{"compound": "r-BN", "space_group": "R3m", "system": "at 4 GPa", "method": "MN12-SX", "computed bandgap [eV]": 5.24, "measured": "BN (3-layer polytype, R3m) at ambient pressure: optical gap = 5.95 eV (8 K, micro-photoluminescence)"}
{"compound": "trigonal Cu3Te2", "space_group": "P-3m1", "system": "on the lattice of Ag3Te2", "method": "HSE06", "computed bandgap [eV]": 0.00}
{"compound": "orthorhombic Li5AgCu4", "space_group": "Cmmm", "method": "r2SCAN+SOC", "computed bandgap [eV]": 0.00}
{"compound": "hexagonal TaRhP", "space_group": "P-62m", "method": "HSE06", "computed bandgap [eV]": 0.00, "measured": "TaRhP (C37 (Co2Si type), Pnma): band gap = 0 eV (a metal, no gap)"}
{"compound": "AlBiO3", "space_group": "C2/m", "system": "+2% biaxial strain in the (001) plane, other dimensions held", "method": "LDA", "computed bandgap [eV]": 2.77}
{"compound": "orthorhombic VPd", "space_group": "Pmma", "system": "+0.75% uniaxial strain along [100]", "method": "PBEsol", "computed bandgap [eV]": 0.00}
{"compound": "orthorhombic ordered YSc0.5In0.5N2", "space_group": "Cmmm", "method": "vdW-DF", "computed bandgap [eV]": 0.92}
{"compound": "tetragonal Pt2RhAl", "space_group": "P4/mmm", "method": "r2SCAN", "computed bandgap [eV]": 0.00}
{"compound": "monoclinic ordered MgGeAs1.5P0.5", "space_group": "C2", "method": "HSEsol", "computed bandgap [eV]": 1.70}
{"compound": "Ta3Au2", "space_group": "I4/mmm", "method": "HSE06", "computed bandgap [eV]": 0.00}
{"compound": "rhombohedral CaIn2TiO6", "space_group": "R3", "method": "HSE06", "computed bandgap [eV]": 4.31}
{"compound": "YGa3", "space_group": "Pm-3m", "method": "HSE06", "computed bandgap [eV]": 0.00}
{"compound": "triclinic BeCd2Hg2Te5", "space_group": "P1", "method": "M08-HX", "computed bandgap [eV]": 3.59}
{"compound": "orthorhombic tin monosulfide", "space_group": "Pnma", "system": "+2% biaxial strain in the (100) plane", "method": "SCAN+rVV10", "computed bandgap [eV]": 1.41, "measured": "unstrained SnS (herzenbergite, Pnma): band gap = 1.1 eV (indirect)"}
{"compound": "orthorhombic ordered Ba2Si0.5Ge0.5O4", "space_group": "Pmn21", "system": "at 8 GPa", "method": "r2SCAN+D3(BJ)", "computed bandgap [eV]": 5.61}
{"compound": "ThO2", "space_group": "Fm-3m", "system": "at 12 GPa", "method": "r2SCAN", "computed bandgap [eV]": 4.98, "measured": "ThO2 (fluorite (cubic), Fm-3m) at ambient pressure: band gap = 5.4 eV (single crystal, spectroscopic ellipsometry)"}